Computed values

According to LDA, a (100)-oriented surface of InGa2Sb3 in I-4m2, tetragonal (d_slab = 4.4 Å) has a theoretical VBM–CBM gap of 0.66 eV. In experiments on undoped PbF2 (Fm-3m), the band gap is 5.84 eV (298 K, reflectance). According to PBE, Ga substituting for Pb in alpha-PbF2 in Pnma (1 in 8) has a theoretical maximum gap around the Fermi energy of 2.422 eV and a theoretical E_LUMO − E_HOMO of 0.565 eV. According to PBE, In incorporated on the Al sublattice in Nb2AlC MAX phase in P6_3/mmc, hexagonal (1 in every 8 substituted) (remark: doubtful: it includes the strain energy of another functional's geometry) has an energy of substitution of 0.60 eV. At the WC level, a (010)-oriented surface of TiAl2 in Cmmm, orthorhombic (d_slab = 12.2 Å) shows an electronic DOS in a window of about ±0.2 eV centered on the Fermi energy of 0.476 states/eV per atom. At the PBEsol level, neutral Ti on the Hf site in ordered Hf0.5Ti0.5O2 in P2_1/m, monoclinic (simulation box of 24 atoms) shows a mean outward relaxation of the nearest neighbours around the defect of -0.092 angstrom and a maximum host-atom displacement Δr_max of 0.157 angstrom. According to r²SCAN, TiSi in Cmmm has an electronic DOS in a window of about ±0.4 eV centered on the Fermi energy of 0.551 states/eV per atom. According to PBEsol, a (001)-oriented surface of wolframite-type ScTaO4 (d_slab = 7.7 Å) has a nearest-neighbor distance averaged over all atoms of 1.924 angstrom, a film thickness t from the outermost nuclear positions of 6.755 angstrom and a shortest interatomic distance d_min of 1.844 angstrom. At the MACE-MPA-0 (machine-learned potential) level, GeTiSn2O8 in R3m shows a V/N of 26.5 Å3/atom. According to PBE, a (010)-oriented surface of monoclinic HfO2 in P2_1/c, monoclinic (d_slab = 7.7 Å) (remark: doubtful: it includes the strain energy of another functional's geometry) has a specific surface energy of 2.66 J/m^2. According to r²SCAN, the (100) surface of MgCdZnO3 in P21/m (5.5 Å film) has a theoretical VBM–CBM gap of 0.00 eV. At the revTPSS level, Pd2Si in Fm-3m (remark: doubtful: the average over energy may be far from the value at the Fermi level itself, and can even change the other way) shows an electronic DOS in a window of about ±0.4 eV centered on the Fermi energy of 0.440 states/eV per atom. At the PBEsol level, a (110)-oriented surface of CsCl-type FeRh (d_slab = 12.6 Å) shows a work function φ of 4.93 eV.